T-phase BiFeO3, ε_[110] = +2.4%, uniaxial / DFT-HSE06 / calculated Eg: 2.83 eV
V4NO (No. 109) / DFT-HSE06 / calculated Eg: 0.00 eV
Mg6TiS8 (Fm-3m) / DFT-r2SCAN / harmonic mean of the directional hole effective masses: 0.662 m_e / 50th-percentile optical transition energy: 6.579 eV
ilmenite-type ZnSnO3 (No. 148) / rigid-ion Morse (force field) / average volume per atom: 11.2 Å³ per atom
InGa3AsBi3 (No. 38) / DFT-PBEsol (remark: without LO-TO splitting) / highest phonon wavenumber at q = 0 (without LO–TO splitting): 214 cm⁻¹
GeMnSe4 (No. 12) / DFT-HSE06 / magnetic moment: 0.48 μ_B/atom
C13H10P4O5 (No. 5) / r²SCAN+D4 (remark: doubtful: the cell isn't fully relaxed) / calculated Eg: 2.25 eV
MnCoB2 (No. 26), pressurized to 4 GPa / DFT-PBEsol / magnetic moment: 0.47 μ_B/atom; vs expt.: Co0.5Mn0.5B (alloy, Pnma) at ambient pressure: saturation moment per atom = 0.4245 μB (VSM)
NaMg2AlSe4 (No. 121) / DFT-r2SCAN (remark: doubtful) / harmonic mean of the directional hole effective masses: 1.643 m_e
FeIr7 (No. 225) / DFT (LDA) / calculated Eg: 0.00 eV
In2PSb (No. 115), pressurized to 3 GPa / DFT-HSE06 / calculated Eg: 0.00 eV
Ir2Se3 (No. 166) / r²SCAN+rVV10 / average volume per atom: 20.0 Å³ per atom
RhCu (Pm-3m) / DFT-r2SCAN / D(E) averaged from about 0.2 eV below to about 0.2 eV above EF: 0.770 states/eV per atom / avg. Fermi velocity vF: 4.437 10⁵ m/s / spin polarization near the Fermi level: -63.20 % / largest local spin magnetic moment μ_spin: 0.982 μ_B
BaSr3Ti4O12 (No. 38) / DFT-HSE06 / calculated Eg: 3.23 eV; vs expt.: Ba0.25Sr0.75TiO3 (alloy, Pm-3m): band gap = 3.4 eV (film, UV-vis spectrophotometry)
BaGe2 (No. 191) / DFT-r2SCAN / formation energy: -0.54 eV atom⁻¹
NaAgC2N2 (No. 166) / DFT-PBEsol / Im(ñ) at 193 nm: 0.443
β-TeO3 / DFT-r2SCAN / calculated Eg: 1.96 eV; vs expt.: band gap = 3.25 eV (VF3-type rhombohedral (phase I, beta-TeO3), powder)
Pd2AgSn (No. 47) / DFT-PBEsol / optical reflectance for 589 nm light: 61.69 % / n at 589 nm: 2.409 / Im(ñ) at 589 nm: 3.678 / n at 193 nm: 1.443 / Im(ñ) at 193 nm: 1.749
Y2AlBN4 (No. 187) / DFT-HSE06 / calculated Eg: 0.00 eV
Cu2CrGeSe4 (I-42m), +3% biaxial strain in the (001) plane, other dimensions held / DFT-PBEsol / D(E) averaged from about 0.2 eV below to about 0.2 eV above EF: 0.453 states/eV per atom / spin polarization near the Fermi level: 77.76 % / largest local spin magnetic moment μ_spin: 3.310 μ_B / strain energy per atom: 15.91 meV/atom / average of the two in-plane principal stresses (tension taken as positive): 3.896 GPa
Ga3AlPAs3 (No. 156), (10-10) in-plane biaxial strain of +2% / r²SCAN+D3(BJ) / effective mass of electrons: 0.08 m_e
Fe2Si (No. 164), ε_[0001] = +1.6%, uniaxial / DFT (LDA) / average volume per atom: 10.2 Å³ per atom
Mg2CdGeS4 (No. 8) / DFT-r2SCAN (remark: doubtful: so small a gap may close between the k-points) / calculated Eg: 0.04 eV
La4RhCu3 (No. 25) / DFT-PBEsol / calculated Eg: 0.00 eV
Ni8Zn (No. 139), ε_[110] = +2%, uniaxial / DFT-PBEsol / lattice parameter along the a axis: 7.443 angstrom / length of lattice vector c: 3.462 angstrom / ρ_calc: 9.267 g/cc / ⟨dNN⟩: 2.434 angstrom / distance from nickel to the closest atom in its first coordination shell: 2.414 angstrom / longest Ni–X distance (X = first-shell neighbor): 2.517 angstrom
Hf4C3 (No. 166) / DFT-HSE06 / calculated Eg: 0.00 eV
NiAg5 (Cmmm) / SevenNet-l3i5 (machine-learned potential) / bulk modulus B: 114 GPa
V2Ta3Si4 (No. 14) / optB88-vdW / D(E) averaged from about 0.4 eV below to about 0.4 eV above EF: 0.647 states/eV per atom
LuYAl6 (No. 123) / DFT-r2SCAN / average volume per atom: 18.6 Å³ per atom
Pd4NiCoSn2 (No. 47) / DFT-r2SCAN / formation energy: -0.29 eV atom⁻¹
Y5Mo2O12 (No. 12), ε_[100] = +3%, uniaxial / DFT-PBEsol / magnetic moment: 0.05 μ_B/atom
BaSrAg2Te2F2 (No. 99) / PET-MAD-S 1.6 (machine-learned potential) / bulk modulus B: 49 GPa